Simulation summary

We ran rev-vdW-DF2 on a two-dimensional (2D) nanosheet of rhombohedral BiSbSe2Te [R3m, no. 160] (layer count 2) and found that its calculated band gap is 0.54 eV. In experiments on bulk BiSbSe2Te (tetradymite solid solution, R-3m), the band gap is 0.3 eV (77 K, scanning tunneling spectroscopy).
When orthorhombic NiGa2Al [Cmcm, no. 63] is calculated with GAM, the calculated band gap is 0.00 eV.
When a thin (100)-oriented layer of Zr2PtSi2Ge (around 8 Å in thickness, indices relative to the ordered structure's axes, outermost Ge exchanged for Ta) is calculated with HSE06, the calculated band gap is 0.00 eV.
When a (100)-oriented tetragonal Ag2CuSbTe4 surface [I-42m, no. 121] (6.2-Å-thick slab) is calculated with PBEsol, the calculated band gap is 0.00 eV.